NaBiS2 (sodium bismuth sulfide) [R-3m], at 1.5 gigapascals / PET-OMat-S+D3(BJ) (machine-learned potential) / volume 22.5 Å³/atom
NiAs-type palladium monotelluride / PET-OMat-S (machine-learned potential) / volume 22.0 Å³/atom; vs observed: volume = 21.17 Å³/atom (diffraction)